vdW-DF3-opt2 run on hexagonal tantalum mononitride (space group P-62m, no. 189) finished: mean atomic volume = 11 A^3/atom [experiment: volume = 11.34 Å³/atom (diffraction)]